Simulation summary

Calculations on hexagonal Cu-Al-Co compound Cu10AlCo [P-62m] with MACE-MPA-0 (machine-learned potential) (remark: without LO-TO splitting) yield an ω_max(Γ) of 284 cm^-1. With PBEsol, we obtain for CaInAlF6 [P312] (remark: without LO-TO splitting) an ω_max(Γ) of 554 cm^-1. With PBEsol, we obtain for monoclinic cesium niobium sulfide Cs3Nb2S11 [C2/c] (remark: without LO-TO splitting) an ω_max(Γ) of 521 cm^-1. Calculations on cubic TlNaGeF6 [F-43m] with PBEsol (remark: without LO-TO splitting) yield an ω_max(Γ) of 590 cm^-1. Calculations on triclinic C3H5NSe2 [P-1] with r2SCAN+D3(BJ) (remark: without LO-TO splitting) yield an ω_max(Γ) of 3216 cm^-1. With PET-OMat-S (machine-learned potential), we obtain for FePtBi6 [C2/m] (remark: without LO-TO splitting) an ω_max(Γ) of 208 cm^-1. With MACE-MPA-0 (machine-learned potential), we obtain for tetragonal Ru-Ga compound RuGa2 [P4/mmm] (remark: without LO-TO splitting) an ω_max(Γ) of 224 cm^-1. With PET-OMAD-S (machine-learned potential), we obtain for tetragonal zinc indium aluminum telluride ZnInAlTe4 [I-4] (remark: without LO-TO splitting) an ω_max(Γ) of 310 cm^-1. Calculations on K6AsBi [P-6m2] with WC (remark: without LO-TO splitting) yield an ω_max(Γ) of 144 cm^-1. Experimentally, CH4N2S (Pnma) has a highest zone-centre phonon of 3377 cm⁻¹ (powder, FTIR transmission). Calculations on thiourea phase V (CH4N2S) with LDA (remark: without LO-TO splitting) yield an ω_max(Γ) of 3319 cm^-1. With r2SCAN+rVV10, we obtain for rhombohedral Pb2SSe [R3m] (remark: without LO-TO splitting) an ω_max(Γ) of 205 cm^-1. Calculations on RbZnInCl6 [P312] with PBEsol+D3 (remark: without LO-TO splitting) yield an ω_max(Γ) of 281 cm^-1.